We ran r²SCAN on CsSiSe3 [P-1, triclinic] and found that its formation energy is -0.9 eV per atom.

We ran r2SCAN+SOC on Ag2InGaF6 [C2/m] and found that its formation energy is -2.0 eV per atom.

When AlGaPSb [Pmc21, orthorhombic] is calculated with r²SCAN, the formation energy is -0.4 eV per atom.

We ran r²SCAN on Al2BiAsTe4 [P2/m, monoclinic] and found that its formation energy is 0.0 eV per atom.

We ran PBEsol on MgCdSeS [I41md, tetragonal] and found that its formation energy is -0.9 eV per atom.

When Mg2Be4SeS5 [P1, triclinic] is calculated with optB86b-vdW, the formation energy is -1.2 eV per atom.

When ZrMoTi2Si4 [Pm, monoclinic] is calculated with PET-OMAD-S (machine-learned potential), the formation energy is -0.8 eV per atom.

When HfRh [Pmma, orthorhombic] is calculated with PBEsol, the formation energy is -0.8 eV per atom. In experiments on HfRh (Pm-3m), the formation enthalpy is -191.6 kJ/mol (experimental value quoted from Topor and Kleppa).

When TiCuIn [P63/mmc, hexagonal] is calculated with SevenNet-l3i5 (machine-learned potential), the formation energy is -0.2 eV per atom.

We ran HSE06 on LiIn3Mn4Sn4 [I4mm, tetragonal] and found that its formation energy is -0.1 eV per atom.

When Hg3Al3S3I2Br [P31m, trigonal] is calculated with SOGGA, the formation energy is -0.6 eV per atom.

We ran PBEsol on VW2CN2 [Amm2, orthorhombic] and found that its formation energy is -0.5 eV per atom.

When In4P2BiSb [P-4m2, tetragonal] is calculated with PBEsol, the formation energy is 0.0 eV per atom.

When CsKBrI [R3m] is calculated with PBEsol, the formation energy is -1.8 eV per atom.

We ran r2SCAN+SOC on CaLaRh2 [P4/mmm] (remark: doubtful: it includes the strain energy of another functional's geometry) and found that its formation energy is -0.5 eV per atom.

When Sn2GeSi [P-4m2, tetragonal] is calculated with r²SCAN, the formation energy is 0.1 eV per atom.

We ran r²SCAN on In4BAs4Sb [R3m, rhombohedral] and found that its formation energy is 0.0 eV per atom.

We ran RPA@r2SCAN on cubic PbTiO3 and found that its formation energy is -2.5 eV per atom. When PbTiO3 (distorted CaTiO3 type, P4mm) is measured, the formation enthalpy is -286.5 kcal/mol (298 K).

When MgSiO3 [R32] is calculated with SCAN, the formation energy is -2.9 eV per atom. In the lab, MgSiO3 (orthoenstatite, Pbca) shows a formation enthalpy of -1546.3 kJ/mol (298 K, calorimetry).

We ran HSE06 on RuIr3Ga4 [Im-3m, cubic] (remark: doubtful: it includes the strain energy of another functional's geometry) and found that its formation energy is -0.6 eV per atom.

We ran PBEsol on In5AlN6 [Pmm2, orthorhombic] and found that its formation energy is -0.2 eV per atom.

We ran PBEsol on Ta2RuNi [P4/mmm] and found that its formation energy is -0.2 eV per atom.

We ran vdW-DF3-opt1 on In3Al3P5Sb [Cm] (remark: doubtful: it includes the strain energy of another functional's geometry) and found that its formation energy is -0.3 eV per atom.

We ran SCAN+rVV10 on K2TiTaO6 [Fm-3m, cubic] and found that its formation energy is -2.8 eV per atom.

We ran MS-PBEl on SrPt2Al [R-3m] (remark: doubtful: it includes the strain energy of another functional's geometry) and found that its formation energy is -0.9 eV per atom.

When In5Ga [C2/m, monoclinic] is calculated with r²SCAN, the formation energy is 0.0 eV per atom.

We ran optB86b-vdW on InAl3P2Bi2 [Amm2, orthorhombic] (remark: doubtful: it includes the strain energy of another functional's geometry) and found that its formation energy is -0.1 eV per atom.

We ran PET-MAD-S 1.6 (machine-learned potential) on Ag3TiF7 [R3m] and found that its formation energy is -2.3 eV per atom.

When Sb8Te11S [Pm] is calculated with rVV10, the formation energy is -0.1 eV per atom.

When Au2ZnSiS4 [Pmn21, orthorhombic] is calculated with r2SCAN+SOC (remark: doubtful: it includes the strain energy of another functional's geometry), the formation energy is -0.4 eV per atom.

We ran SevenNet-0 (machine-learned potential) on HfGe [P63/mmc, hexagonal] (remark: doubtful: it relaxed to a cell whose proportions differ from the given one's by over 8%) and found that its formation energy is -0.6 eV per atom.

We ran r²SCAN on NaSnAs [R3m, rhombohedral] and found that its formation energy is -0.4 eV per atom.